Crystal; Symmetry; Theory; Remark; Result; experiment
GaTi2; P6_3/mmc; revPBE+D3; -; volume 15.1 Å³/atom; volume 16.15 Å³/atom (diffraction)
α-SnS; Pnma; r²SCAN0; -; Debye temperature 217 K; Debye temperature 190 K (effective lattice temperature seen by Sn, high-temperature region, 119Sn Mössbauer recoil-free fraction)
cubic Laves phase Pt2Ce; -; B3LYP; -; spin moment of Ce 1.02 μB; -
TbB2; P6/mmm; BEEF-vdW; -; volume 12.3 Å³/atom; volume 12.20 Å³/atom (diffraction)
beta-germanium(IV) nitride; -; DFT-r2SCAN; -; volume 12.4 Å³/atom; -
rock-salt KCl; Fm-3m; vdW-DF2; -; TO phonon at Γ 147 cm⁻¹; zone-centre TO phonon 143 cm⁻¹ (300 K, absorption spectra)
calcite-type FeBO3; R-3c; optB86b-vdW; without LO-TO splitting; highest zone-center phonon frequency 1157 cm-1; -
YbNaS2; R-3m; DFT-HSE06; -; calculated least direct gap 2.24 eV; -